With MACE-MPA-0 (machine-learned potential), we obtain for Sr₂ZrRuO₆ (space group I4/m, no. 87) (ε_[001] = +1%, uniaxial) a volume of 13.5 Å³ per atom.
With WC, we obtain for tetragonal rutile VO₂ a net moment of 0.33 μB per atom.
Calculations on AgCoO₂ (space group R-3m, no. 166) (ε_[0001] = +1.5%, uniaxial) with CHGNet 0.3.0+D3(BJ) (machine-learned potential) yield a lowest optical phonon at the zone centre (negative if imaginary) of 52.51 cm⁻¹.
With PBEsol, we obtain for Ga₅AlP₄As₂ (space group Cm, no. 8) a theoretical band gap of 1.29 eV.
Calculations on RbBiO₂ (space group R-3m, no. 166) with LDA yield a mean electron mass of 0.33 electron masses.
With WC, we obtain for HfTi2VO8 (space group Imm2) a density of states within about 0.4 eV of the Fermi level of 0.273 states/eV per atom, a spin polarisation near the Fermi level of 92.45 % and a largest spin moment on one atom of 0.931 μB.
Calculations on Li4Ti5V3O16 (space group Cm) with r2SCAN yield a net moment of 0.25 μB per atom.
With PBEsol, we obtain for NaLaTi₂O₆ (space group Amm2, no. 38) a longest distance from Na to its first shell of neighbours of 2.848 Å.
Calculations on MgHgZn₂S₄ (space group P3m1, no. 156) (ordering with P3m1 symmetry, 30% of pairs unlike) with PBE yield an energy of formation of -0.77 eV per atom.
Calculations on VHfTaSe6 (space group P3m1) (+1.5% biaxial strain in the (0001) plane) with PBE+D3(BJ) yield a net moment of 0.12 μB per atom.
Calculations on EuTiO3 (space group I4/mcm) with MACE-MPA-0 (machine-learned potential) yield a volume of 12.2 Å³ per atom. When EuTiO3 (Pm-3m) is measured, the volume is 11.91 Å³/atom (diffraction).
With PBEsol, we obtain for CGeSi₁₄ (space group P-42m, no. 111) an energy of formation of 0.08 eV per atom.
With GFN1-xTB (tight binding), we obtain for TaSi₄Ge₅ (space group Cm, no. 8) a density of states within about 0.2 eV of the Fermi level of 0.826 states/eV per atom.
Calculations on TaNb (space group P4/nmm, no. 129) (ordering with P4/nmm symmetry, 75% of pairs unlike) with PBE yield an energy of formation of 0.00 eV per atom.
Calculations on SrCaZrMoO₆ (space group Pmmm, no. 47) (in the unit cell of SrCaZrMnO₆) with LDA yield a density of states within about 0.2 eV of the Fermi level of 0.300 states/eV per atom.
Calculations on a 2D slab of NiSnO₂Cl₂ (uniaxial Δa/a_0 = +1.5%, with a the shortest lattice vector) with rSCAN yield a largest spin moment on one atom of 1.609 μB.
With r2SCAN+D3(BJ), we obtain for Y₂Bi₂PCl (space group P3m1, no. 156) a volume of 28.9 Å³ per atom.
With PBEsol, we obtain for GaBAsSb (space group P3m1, no. 156) an energy of formation of 0.22 eV per atom.
With PET-OMat-S (machine-learned potential), we obtain for Hf₂Ti₂VSi₃ (space group Pm, no. 6) (-0.75% (010) biaxial strain) a volume of 16.4 Å³ per atom.
Calculations on MnCoPt₃Ni₃ (space group P-4m2, no. 115) with PBE yield a net moment of 1.12 μB per atom.
With HSE03, we obtain for Mg₂Zn₄Se₃Te₃ (space group P3m1, no. 156) a theoretical band gap of 1.50 eV.
With PBE, we obtain for RhPtPb4 (space group Cmme) (-1% uniaxial strain along [100]) a volume of 23.6 Å³ per atom.
Calculations on SnSi₄C₅ (space group P3m1, no. 156) with r2SCAN yield a volume of 11.4 Å³ per atom.
With r2SCAN, we obtain for In₃P₂Sb (space group Imm2, no. 44) an energy of formation of -0.30 eV per atom.